DFT results

Crystal & Space group & Case & measured & Functional & Remark & Result \\
\hline
Zr2NiP2 & P63/mmc & - & - & r²SCAN & - & density of states within about 0.2 eV of the Fermi level 0.181 states/eV per atom \\
K3ZrTa2O9 & P-3m1 & neutral Ta vacancy, 30-atom cell, from the pure elements & - & r²SCAN & - & formation energy 20.32 eV \\
NiAgAl3 & R3m & (11-20) surface, 4.2 Å film & - & BEEF-vdW & doubtful: it includes the strain energy of another functional's geometry & surface energy 1.18 J/m² \\
HfZr3Sb2P2 & P3m1 & - & - & r2SCAN+SOC & - & density of states within about 0.4 eV of the Fermi level 0.284 states/eV per atom \\
RuCuZn2 & - & (110) slab, about 8 Å thick, with Ag for the outermost Cu & - & HSE06 & - & theoretical band gap 0.00 eV \\
Pd8ZnIn2(110) surface & C2/m & 11.7 Å film & - & r2SCAN+SOC & - & work function 4.45 eV \\
NaC2O2 & P21/c & - & a = 3.493, b = 6.815, c = 10.352 Å (295 K, X-ray powder diffraction, on the paper's own axes) & r²SCAN & - & lattice constant a 3.475 Å; lattice constant b 6.790 Å; lattice constant c 10.27 Å \\
Hf5TaRu6 & Immm & - & - & optB88-vdW & - & density of states within about 0.4 eV of the Fermi level 0.506 states/eV per atom \\
rock-salt gallium monotelluride & - & Se substituting for Te, 1 in 16 & - & PET-OMat-S (machine-learned potential) & - & substitution energy -0.21 eV \\
Sc2In3GaN6 & Pm & neutral N vacancy (next to 5 In and 1 Sc), 24-atom cell, from the pure elements & - & PET-OMat-S (machine-learned potential) & - & formation energy 1.27 eV \\
Ca2ScBiO6(010) surface & P21/c & 5.8 Å film & - & HSE06 & - & ionization energy 6.64 eV \\
CsRbLi2Br4 & Imm2 & - & - & r²SCAN & - & volume 33.2 Å³ per atom \\
FeIr5 & P4/mmm & Al substituting for Fe, 1 in 8 & - & r²SCAN & doubtful & substitution energy -1.26 eV \\
SnGeSe4 & - & Sb substituting for Sn in a sheet, 1 in 4 & - & WC & doubtful: it includes the strain energy of another functional's geometry & substitution energy 0.39 eV \\
Ca3W2N6 & - & (101) slab, about 8 Å thick (on the ordered crystal's own axes) & - & HSE06 & doubtful: this k-mesh is coarse for a metal & electron affinity 3.03 eV \\
RuIrCu & - & (101) film, about 10 Å thick, with Rh for the outermost Cu & - & HISS & - & work function 4.75 eV \\